cubic elemental rhodium (Rh) (Fm3̄m, cubic), under uniaxial strain of -1% in the [110] direction
functional: LDA (VWN)
DOS within ~0.2 eV of E_F: 1.313 states/eV per atom
average Fermi velocity: 6.098 10⁵ m/s

Mn3Sn (P63/mmc)
functional: PBEsol
DOS within ~0.2 eV of E_F: 1.038 states/eV per atom
DOS spin polarization near E_F: 21.53 %
highest spin magnetic moment among all atomic sites: 1.657 Bohr magnetons
magnetocrystalline anisotropy K per atom (K > 0 for an easy axis): -0.079 meV per atom
MAE per unit volume (positive for easy-axis anisotropy): -0.951 MJ/m³
orbital part of the moment on the most strongly magnetic element: 0.020 Bohr magnetons
expt.: ordered moment 3 μB (for Mn, by neutron diffraction)